Computed values

PBE+U run on Eu2Fe6Sn5Tm (Immm) finished: lattice constant a = 4.423 Å, lattice constant b = 10.13 Å, lattice constant c = 12.65 Å
PBE run on N6Nb5Ta (R32), at a pressure of 6 GPa finished: volume = 10.7 Å³ per atom
PBE+D3 run on AlGaIn2P4 (I-4) (remark: doubtful: it includes the strain energy of another functional's geometry) finished: formation energy = -0.39 eV per atom
PBE+D3 run on Ga2HgS4 (Ama2) finished: mean electron effective mass = 0.21 electron masses
PBE run on Pd2Pt2GeSi3 (Pm) finished: formation energy = -0.55 eV per atom
MACE-MPA-0 (machine-learned potential) run on Ta4W4SiCN4 (C222) finished: volume = 12.3 Å³ per atom
PBE+D3 run on Al6GaN7 (R3m) finished: mean electron effective mass = 0.38 electron masses
PBEsol run on c-BP finished: mean electronic relative permittivity = 9.339, long-wavelength refractive index (mean over directions) = 3.056, birefringence (extraordinary less ordinary index) = 0.000 [measured: electronic permittivity 8.2 (zinc-blende), refractive index 3.1 (zincblende, 300 K)]
PBEsol run on CoHfNiSi2 (I-4m2), +3.6% biaxial strain in (110), no Poisson relaxation finished: density of states within about 0.2 eV of the Fermi level = 0.671 states/eV per atom, spin polarisation near the Fermi level = 3.73 %, largest spin moment on one atom = 0.440 μB, energy relative to the unstrained cell = 44.59 meV/atom, mean in-plane stress, positive in tension = 14.01 GPa
LDA run on 4H-Ge, (0001) in-plane biaxial strain of +2.25% finished: lowest optical phonon at the zone centre (negative if imaginary) = 50.20 cm⁻¹
AM05 run on CuNiSeTe (R3m) finished: density of states within about 0.2 eV of the Fermi level = 0.612 states/eV per atom, mean Fermi velocity = 5.490 10⁵ m/s
PBEsol run on HfN3TiV (I4mm), (001) in-plane biaxial strain of -2.4% finished: strain normal to the (001) plane = 1.147 %
MACE-MPA-0 (machine-learned potential) run on BaCd3S4 (Pm-3m) finished: formation energy = -0.73 eV per atom
PBE run on ClHOZr (Pmm2), (001) in-plane biaxial strain of -1.6% finished: lattice constant a = 3.040 Å, lattice constant b = 3.273 Å, lattice constant c = 5.634 Å, density = 4.256 g/cm³, mean distance to the nearest neighbour = 1.693 Å, strain normal to the (001) plane = 1.026 %
PBE run on CFe10Ga3La (Fmm2) finished: net magnetic moment = 1.24 μB per atom
PBEsol run on C2GeRe4SiY2 (Amm2), (001) in-plane biaxial strain of -1.2% finished: energy relative to the unstrained cell = 5.146 meV/atom, mean in-plane stress, positive in tension = -4.026 GPa
PBE+D3(BJ) run on wurtzite GaN (P63mc) finished: mean electronic relative permittivity = 5.973 [measured: electronic permittivity 5.35 (hexagonal, 298 K)]
PBE0@PBE run on Li2PbSiO4 (P3121) finished: calculated band gap = 4.83 eV
HSE06 run on GaGeSb3SnTe8 (Pm) finished: calculated band gap = 0.00 eV
HSE06@PBE run on CdMgO6Sn2 (R3), (0001) in-plane biaxial strain of +2% finished: calculated smallest direct gap = 3.212 eV
HSE06@PBE run on FH2Y (P4/mmm), at a pressure of 1.5 GPa finished: calculated smallest direct gap = 3.739 eV
PBEsol run on InGaAlSb3 (P3m1) finished: formation energy = -0.08 eV per atom
PBE run on CrMn2NSc (P4/mmm) finished: net magnetic moment = 0.69 μB per atom
GW (G0W0 from PBEsol) run on MgO2Zn (R-3m), (0001) in-plane biaxial strain of -1.5% finished: calculated band gap = 4.71 eV [measured: Mg0.5Zn0.5O (alloy): band gap 4.5 eV (film, metastable solid solution)]
GFN1-xTB (tight binding) run on Al5GaP6 (P31m) finished: bulk modulus = 67 GPa
PBE run on Mg4MnS5 (P3m1) finished: formation energy = -1.26 eV per atom
GW (G0W0 from PBE) run on Mg2GeSiN4 (I-4) finished: calculated band gap = 4.83 eV
HSE06@PBE run on Cs2I6InK (Fm-3m), (001) in-plane biaxial strain of +2.4% finished: calculated band gap = 2.10 eV
MACE-MPA-0 (machine-learned potential) run on Co3NiRuSi10 (Cm), at a pressure of 8 GPa finished: volume = 12.9 Å³ per atom
PBE+D3(BJ) run on 1T-PtSe2 (P-3m1), -4.5% biaxial strain in the (0001) plane finished: strain normal to the (0001) plane = 7.692 %
LDA run on MoSSe (P-6m2), [11-20] axis strained uniaxially by -0.5% finished: hole mass (harmonic mean over directions) = 0.822 m_e, energy relative to the unstrained cell = 0.315 meV/atom, uniaxial stress, positive in tension = -1.044 GPa
PBE run on C54-Si2Ti finished: volume = 14.2 Å³ per atom [measured: volume 14.14 Å³/atom (diffraction)]